DFT results

crystal	space group	case	theory	remark	result	experimental value
CoNi2Se4	C2/m, monoclinic	(010) facet, 3.6-Å-thick slab	PBEsol	-	calculated band-gap energy 0.00 eV	-
CaLa3Se4	Pm-3m, cubic	neutral point defect Xe_i, calculated in a cell of 32 atoms	HSE06	-	mean density of states in a window of roughly ±0.4 eV centred on EF 0.381 states/eV per atom	-
Ni3GeS4	I-42m, tetragonal	-	PBEsol	-	a-axis length 5.063 Å; unit-cell edge length c 10.19 Å	-
SrW4O12	Im-3m	neutral W interstitial, 34-atom cell	HSE06	doubtful: the cell's symmetry or starting geometry may have kept it from a lower structure	mean density of states in a window of roughly ±0.4 eV centred on EF 0.238 states/eV per atom	-
ZrPd3	I4/mmm, tetragonal	-	PBEsol	-	enthalpy of formation -0.80 eV/atom	ZrPd3 (P63/mmc): formation enthalpy = -338 kJ/mol
V2W	P63/mmc, hexagonal	-	r2SCAN	-	volume 14.1 Å³ per atom	-
HfTiNiSi3	Amm2	(010) surface, 5.6 Å film	r2SCAN	doubtful: it includes the strain energy of another functional's geometry	surface formation energy 1.97 J/m2	-
Nb3Ge2	P4/mbm, tetragonal	(100) facet, 13.6-Å-thick slab	PBEsol	-	workfunction 4.31 eV	-
HfNbTi2C4	Cm, monoclinic	(010) facet, 7.8-Å-thick slab	GAM	doubtful: it includes the strain energy of another functional's geometry	surface formation energy 3.10 J/m2	-
Ti2IrRh5	I4/mmm	-	LDA	doubtful: it includes the strain energy of another functional's geometry	excess enthalpy over a mechanical mixture of Pm-3m TiIr3 and Pm-3m TiRh3 -2.225 meV atom⁻¹	-
SrIrO3	P63mc	-	rVV10	-	volume 14.4 Å³ per atom	-
AlB2	-	(11-20)-oriented film, film thickness ~8 Å	HSE06	-	mean density of states in a window of roughly ±0.2 eV centred on EF 0.148 states/eV per atom	-
BaPd5Ga2	Immm	-	PET-OMat-S (machine-learned potential)	-	min. optical phonon freq. at Γ (imag. as negative) 65.80 cm-1	-
La5Ir2	C2/c, monoclinic	(001) facet, 3.6-Å-thick slab	r2SCAN	-	surface formation energy 0.89 J/m2	-
CaMgIn	I4/mmm, tetragonal	point defect Cd_Mg, site fraction 1/10	PBEsol	-	substitutional energy -0.17 eV	-
rock salt NiO	-	-	v2-sregTM	not the ground state	maximum spin magnetic moment on a single atom 1.671 μ_B	ordered moment = 1.9 μB (rhombohedrally distorted rocksalt, antiferromagnetic, for Ni, 7.7 K, neutron powder diffraction)
ZrRuP	P31m, trigonal	point defect Sb_P (next to 3 Ru and 6 Zr), site fraction 1/9	PBEsol	doubtful: the average over energy may be far from the value at the Fermi level itself, and can even change the other way	mean density of states in a window of roughly ±0.4 eV centred on EF 0.511 states/eV per atom	-
Ca3Ag2Zn	C2/m	Cd substituting for Ag, 1 in 8	HSE06	-	mean density of states in a window of roughly ±0.4 eV centred on EF 0.636 states/eV per atom	-
LaCo2SiP	I4mm, tetragonal	neutral point defect O_i, calculated in a cell of 25 atoms	r2SCAN	-	largest host-atom relaxation distance 0.264 Å	-
WMo2Si6	Fmmm	(001) surface, 13.6 Å film	SevenNet-0 (machine-learned potential)	-	surface formation energy 1.17 J/m2	-
In5Ga3Te8	I4/mmm	-	vdW-DF2	-	mean density of states in a window of roughly ±0.4 eV centred on EF 0.421 states/eV per atom	-
HfIn7Bi8	Imm2, orthorhombic	intermediate pair configuration	r2SCAN	-	mean density of states in a window of roughly ±0.4 eV centred on EF 0.386 states/eV per atom	-
Zr6MnPb2	P-62m, hexagonal	-	r2SCAN	-	incompressibility 104 GPa	-
MgZn3SSe3	P3m1, trigonal	(11-20) facet, 9.9-Å-thick slab	PBEsol	-	ionization potential 5.90 eV	-